DFT results

GGA-PBEsol run on monoclinic Zr2HfN3 (space group C2/m), C2/m order with 44% unlike pairs finished: lattice constant a = 16.66 Å, lattice constant b = 3.203 Å, lattice constant c = 5.556 Å, density = 9.573 g/cm³, mean distance to the nearest neighbour = 2.247 Å, β of the conventional cell = 109.4 °
r²SCAN run on PtZrSn2S4Se4, free-standing 2D crystal, +0.75% uniaxial strain in its plane, at right angles to a shortest lattice vector finished: lattice constant a = 7.378 Å, lattice constant b = 13.02 Å, mean distance to the nearest neighbour = 2.533 Å, height between the outermost atoms = 3.284 Å, shortest distance from Se to its first shell of neighbours = 2.526 Å, longest distance from Se to its first shell of neighbours = 2.710 Å
GGA-PBE run on YScTa2O8 (space group C2) finished: lattice constant a = 6.893 Å, lattice constant b = 10.89 Å, lattice constant c = 5.027 Å, density = 7.249 g/cm³, mean distance to the nearest neighbour = 1.967 Å, β of the conventional cell = 130.8 °
r²SCAN run on hexagonal ordered W0.8Mo0.2N (space group P-6m2), +1% uniaxial strain along [0001] finished: lattice constant a = 2.850 Å, lattice constant c = 14.61 Å, density = 14.56 g/cm³, mean distance to the nearest neighbour = 2.185 Å, shortest distance from W to its first shell of neighbours = 2.152 Å, longest distance from W to its first shell of neighbours = 2.209 Å
GGA-PBEsol run on rhombohedral ordered Sc0.8In0.2N (space group R-3m) finished: lattice constant a = 3.198 Å, lattice constant c = 38.85 Å, density = 5.280 g/cm³, mean distance to the nearest neighbour = 2.244 Å
GGA-PBEsol run on α-NaS finished: lattice constant a = 7.589 Å, lattice constant c = 5.268 Å, density = 2.087 g/cm³, mean distance to the nearest neighbour = 2.501 Å, shortest distance from Na to another atom = 2.829 Å; vs experiment: a = 7.629, c = 5.394 Å (X-ray rotation and powder photographs), density = 2.01 g/cm³ (α, Na2O2 type)
GGA-PBEsol run on Ti2CrN3 (space group Immm) finished: lattice constant a = 2.958 Å, lattice constant b = 4.177 Å, lattice constant c = 8.781 Å, density = 5.809 g/cm³, mean distance to the nearest neighbour = 2.058 Å, shortest distance from Cr to its first shell of neighbours = 2.063 Å
GGA-PBE run on tetragonal PbLa2GeO6 (space group I4/m) finished: lattice constant a = 5.926 Å, lattice constant c = 8.336 Å, density = 7.416 g/cm³, mean distance to the nearest neighbour = 2.071 Å
LDA run on rhombohedral Hf2CN (space group R-3m), +2% uniaxial strain along [0001] finished: lattice constant a = 3.187 Å, lattice constant c = 15.99 Å, density = 13.57 g/cm³, mean distance to the nearest neighbour = 2.266 Å, shortest distance from C to its first shell of neighbours = 2.260 Å, longest distance from C to its first shell of neighbours = 2.260 Å
GGA-PBEsol run on trigonal Mg2SiO4 (space group P-3m1) finished: lattice constant a = 5.947 Å, lattice constant c = 4.791 Å, density = 3.184 g/cm³, mean distance to the nearest neighbour = 1.774 Å; vs experiment: Mg2SiO4 (forsterite, Pnma): density = 3.22 g/cm³ (specific gravity)
GGA-PBEsol run on 4H-ZnS (space group P6_3mc) finished: lattice constant a = 3.787 Å, lattice constant c = 12.40 Å, density = 4.204 g/cm³, mean distance to the nearest neighbour = 2.320 Å, shortest distance from S to its first shell of neighbours = 2.319 Å, longest distance from S to its first shell of neighbours = 2.325 Å; vs experiment: a = 3.814, c = 12.46 Å (4H); ZnS (phase not stated): density = 4.09 g/cm³ (300 K)
GGA-PBE run on Fe2Co3Pt (space group Cmmm), -2% biaxial strain in the (001) plane finished: lattice constant a = 4.086 Å, lattice constant b = 12.13 Å, lattice constant c = 2.955 Å, density = 10.96 g/cm³, mean distance to the nearest neighbour = 2.456 Å, shortest distance from Co to its first shell of neighbours = 2.434 Å